Calculated properties

Within PBEsol, TiRuNi3Si3 (Amm2) is found to have a volume of 12 A^3/atom. Within N12, Mn2CoAl (F-43m) (-0.75% biaxial strain in the (110) plane) (remark: doubtful) is found to have a volume of 11 A^3/atom. monoclinic Rb4ZnCdGeSn (Cm, monoclinic) (Cm configuration, 67% heteroatomic pairs) was studied in PBEsol, where its volume equals 37 A^3/atom. triclinic CdGaAlSe3Te (P1, triclinic) was studied in PBEsol, where its volume equals 27 A^3/atom. monoclinic Sc2InSe4Cl (C2/m, monoclinic) was studied in PET-OMat-S (machine-learned potential), where its volume equals 22 A^3/atom. monoclinic C2H5F6N2Sb (P21/c, monoclinic) was studied in LDA, where its volume equals 10 A^3/atom. Experiment gives C2H5F6N2Sb (P21/c) a volume of 11.39 Å³/atom (143 K, diffraction). Within SevenNet-0 (machine-learned potential), rhombohedral MgTi3Ru4 (R-3m, rhombohedral) is found to have a volume of 15 A^3/atom. Within PBEsol, Sr2Au6In (Fm-3m) (at 0.5 GPa) is found to have a volume of 23 A^3/atom. tetragonal BaSc4Ga5 (P4/mmm, tetragonal) was studied in PET-OMAD-S (machine-learned potential), where its volume equals 20 A^3/atom. Within PET-MAD-S 1.6+D3(BJ) (machine-learned potential), AlNbF8 (Amm2) is found to have a volume of 13 A^3/atom. orthorhombic HfTi2Ga4 (Immm, orthorhombic) (at 4 GPa) was studied in r2SCAN, where its volume equals 16 A^3/atom. rhombohedral PbAl2ZrO6 (R32, rhombohedral) was studied in HSE06, where its volume equals 10 A^3/atom.